DFT results

crystal	symmetry	system	expt.	functional	remark	calculated energy gap [eV]
orthorhombic La1 N2 O1 Ta1	No. 69	initially C2/m	La1 N2 O1 Ta1 (perovskite): optical gap = 2.0 eV (powder, 298 K, diffuse reflectance onset)	HSEsol	-	1.56
AgInTe2	P3m1	-	AgInTe2 (I-42d): band gap = 1.04 eV	GGA-PBEsol	-	0.00
PbCO3	Pmmn	at 8 GPa	PbCO3 (Pnma) at ambient pressure: band gap = 4.4 eV	r²SCAN+rVV10	-	3.93
tetragonal Ba1 O6 Sr1 Ta1 Zr1	No. 131	-	-	r²SCAN+D3(BJ)-ATM	-	0.00
monoclinic C6 Cs1 Cu3 K2	No. 12	-	-	GW (G0W0@r²SCAN)	-	3.27
monoclinic Ag1 As2 Au2 Fr1 K2	No. 12	-	-	r2SCAN meta-GGA	-	1.02
trigonal Co1 Ni2 Pt1 Si5	No. 156	-	-	DFT-LDA	-	0.00
rhombohedral Ca2 Hf7 O16	No. 148	-	-	DD-r²SCANH	-	6.86
tetragonal Ag1 Ga1 Hg2 S4	No. 121	-	-	GGA-PBEsol	doubtful: the gap is so narrow that the bands may be crossed or inverted	0.11
VNi5Cu2	I4/mmm	+2.4% biaxial strain in the (001) plane	-	DFT-LDA	-	0.00
orthorhombic Ge2 O7 Sr3	No. 63	lattice parameters set to Sr3Sn2O7 values	-	GGA-PBEsol	-	0.89
rhombohedral Cr3 Mg1 Te8 V1	No. 160	-	-	HSE06 hybrid DFT	-	0.00
monoclinic B1 N2 Sc1	No. 12	-	-	DFT-LDA	-	0.00
monoclinic S6 Sc5	No. 12	-	-	DFT-LDA	-	0.00
tetragonal F2 Ga1 H4 La1	No. 139	lattice parameters set to LuGaH4F2 values	-	GGA-PBEsol	-	0.97
trigonal As1 Ba1 O6 V1	No. 162	-	-	HSE06 hybrid DFT	-	3.09
La2Zr2Se7	Fd-3m	-	-	HSE06 hybrid DFT	-	1.70
TaNb2Ru8Co	Cm	-1.5% biaxial strain in the (001) plane	-	GGA-PBEsol	-	0.00
trigonal ordered Sr0.5Ca0.5AgAs0.5P0.5	No. 164	-	-	PBEsol0	-	1.15
monoclinic Au1 Sb1 Te1	No. 12	-	-	HSE06 hybrid DFT	-	0.00
orthorhombic P3 S1 Sc4	No. 65	-	-	r²SCAN+D3(BJ)	-	0.00
tetragonal Al3 In2 N7 Sc2	No. 139	-	-	HSE06 hybrid DFT	-	1.70
orthorhombic Mo1 Nb1 Se4	No. 35	-	-	GFN1-xTB (tight binding)	doubtful: it relaxed to a cell whose proportions differ from the given one's by over 8%	0.00
orthorhombic ordered In0.25Al0.75P0.75Sb0.25	No. 25	-	-	r2SCAN meta-GGA	-	1.19
tetragonal Cu1 Mg1 O4 Zn2	No. 121	lattice parameters set to MgCdZn2O4 values	-	r2SCAN meta-GGA	-	0.25
rhombohedral Br3 Ni1	No. 167	-	-	DFT-LDA	-	0.00
tetragonal Al2 Ni1 Pt1	No. 123	shear strain of +3% between the [100] and [001] directions	-	r2SCAN meta-GGA	-	0.00
orthorhombic CaZrSe3 (calcium zirconium selenide)	No. 62	lattice parameters set to SrZrSe3 values	-	GGA-PBEsol	-	0.23
rhombohedral Cd1 Cl12 Cs4 In2	No. 166	-	-	B3LYP	-	3.44
trigonal Ge1 Si5 Sn6	No. 156	(11-20) biaxial strain, ε_∥ = +1.5%, ε_⊥ = 0	-	GGA-PBEsol	-	0.00
hexagonal Mg1 Se2 Zr1	No. 194	-	-	vdW-DF2	-	0.34
NiAu3InBi	P3m1	-	-	HSE06 hybrid DFT	-	0.00